DFT results

In the lab, Sr2YNbO6 (P21/c) shows a band gap of 3.9 eV (powder, diffuse reflectance).
Task: estimate the DD-r2SCANH with spin-orbit coupling result for the strontium yttrium niobium oxide Sr2YNbO6 [P2_1/c].
Answer: calculated E_gap 5.88 eV

Task: estimate the DD-RSH-CAM with spin-orbit coupling result for Mg2GaSbN4 [Pc].
Answer: calculated E_gap 3.50 eV